Computed values

When Ni8H7 (Fm-3m) is calculated with r2SCAN, the formation energy per atom is 0.0 eV/atom.

We ran r2SCAN+rVV10 on the (112) surface of ZnAu2SiS4 (P-42c) and found that its surface energy is 0.4 J m-2.

When Cu3As (P63/mmc) is calculated with r2SCAN, the rigidity modulus is 29 GPa and the Young modulus is 81 GPa.

When AsP3S6 (Pc) is calculated with HSE06+D3, the cell volume per atom is 21 Å³/atom.

We ran r2SCAN on Ti3Si2 (P63/mmc) and found that its formation energy per atom is -0.8 eV/atom.

When Li2Si7As6 (C2/m) is calculated with HSE06, the theoretical direct band gap is 1.24 eV.

When Bi2SiO4S (Pca2_1) is calculated with HSE06, the theoretical band gap is 3.3 eV.

We ran r2SCAN+D4 on ScSeCl (Pmmn) and found that its theoretical band gap is 1.7 eV.

When Mn5RhIr4Pd (P4/nmm) is calculated with r2SCAN, the total magnetic moment per atom is 0.0 μ_B/atom.

When the (10-12) facet of Sc2TiN3 (P-3m1) is calculated with r2SCAN, the work function is 2.5 eV.

We ran r2SCAN+rVV10 on a neutral missing tellurium atom (VTe) in LiY2AgTe4 (P2/m) and found that its total magnetic moment change ΔM upon vacancy formation is 0.00 Bohr magnetons.

We ran r2SCAN on HfTa2Au (P4/nmm) and found that its mass density is 16.39 g/cm³, its E_compound − E_competing phases is 54 meV atom⁻¹, its E_coh per atom is 6.67 eV/atom and its electronic density of states at the Fermi level N(EF) is 0.94 per eV per atom.

We ran r2SCAN+U on TiVO3 (R-3) and found that its maximum on-site magnetic moment is 2.06 Bohr magnetons, its saturation magnetic polarisation Js is 0.00 T and its energy gain of the FM state over the most stable alternative spin configuration is -211 meV per magnetic atom.

We ran r2SCAN+rVV10 on MgCdS2 (Pna2_1) and found that its bulk modulus B0 is 62 GPa.

We ran the study of doping limits (r2SCAN+rVV10, against HSE06's band edges) on TiNF (Pmmn) and found that its n-type Fermi-level pinning position below the conduction band edge is -0.08 eV and its p-type Fermi-level pinning energy above the valence-band maximum is 0.89 eV.

We ran r2SCAN on the (0 1 1) facet of Ti3Ru6AlSi2 (Immm) and found that its surface energy is 2.7 J m-2.

We ran r2SCAN on YAl2BO6 (P2_1/c) and found that its bulk modulus B0 is 187 GPa.

When TaSe3 (P2_1/m) is calculated with r2SCAN+D4, the bulk modulus B0 is 44 GPa.

When PrRhS3 (R-3) is calculated with r2SCAN, the rigidity modulus is 22 GPa and the Young modulus is 62 GPa.

We ran r2SCAN on AgPO3 (C2/c) and found that its theoretical band gap is 2.4 eV.

When PbSn(PO4)2 (P2_1/c) is calculated with HSE06, the theoretical direct band gap is 5.80 eV and the theoretical Eg (with SOC) is 5.51 eV.

When BiTaSe2 (P-6m2) is calculated with r2SCAN+rVV10, the formation energy per atom is -0.7 eV/atom.

When NaLi2Mg6Ga3Te12 (I-42m) is calculated with r2SCAN+rVV10, the formation energy per atom is -0.8 eV/atom.

When Pb4Sb5AsO18Br2 (P3) is calculated with HSE06+D3, the cell volume per atom is 16 Å³/atom.

We ran r2SCAN on DyAsTe (P4/nmm) and found that its formation energy per atom is -1.3 eV/atom.

We ran r2SCAN on Nb3Ir5 (I4/mmm) and found that its bulk modulus B0 is 306 GPa.

When the (1 1 0) facet of Ba3PO2N2H (P2_1/c) is calculated with HSE06, as a correction to r2SCAN (remark: about 0.7 eV less on a face of like energy), the HSE06 electron affinity is -0.55 eV and the IP (HSE06, most stable facet) is 3.12 eV.

When ThCo5 (P6/mmm) (no spin) is calculated with r2SCAN, the cell volume per atom is 13 Å³/atom. In experiments on ThCo5 (P6/mmm), the volume is 14.43 Å³/atom (diffraction).

We ran the study of a defect in HSE06 (on r2SCAN's structures) on tungsten incorporated on the tantalum sublattice (WTa) in calciotantite (CaTa4O11) and found that its acceptor transition level of the defect above the valence band maximum (HSE06) is 4.19 eV, its deepest defect level from the nearest band edge (HSE06) is 1.36 eV and its dopant donor ionisation energy from the conduction-band edge calculated with HSE06 is 1.36 eV.

We ran a learned potential, on slabs that it relaxed and DFT didn't on RuIr (P-6m2) (face: (0 0 1)) and found that its mean surface energy γ of the equilibrium morphology (slabs relaxed by ML force field, not by DFT) is 3.47 J m-2, its fractional contribution of the dominant facet family to the Wulff surface area, using MLFF-relaxed rather than DFT-relaxed slabs is 49 %, its equilibrium crystal shape (ECS) flatness (slabs relaxed by ML potential, not DFT) is 1.04, its elongation of the Wulff polyhedron based on surface slabs relaxed by a machine-learned force field instead of DFT is 1, its ECS sphericity from MLFF-relaxed slabs without DFT relaxation is 0.95 and its Wulff area fraction of {001} from slabs relaxed with a machine-learned potential and not with DFT is 15 %.

We ran r2SCAN on KNi2B2 (Cmcm) and found that its cell volume per atom is 16 Å³/atom.

We ran r2SCAN on CsTi24O6N21 (P-31m) and found that its mass density is 4.93 g/cm³, its E_compound − E_competing phases is 5 meV atom⁻¹, its E_coh per atom is 6.60 eV/atom and its electronic density of states at the Fermi level N(EF) is 0.36 per eV per atom.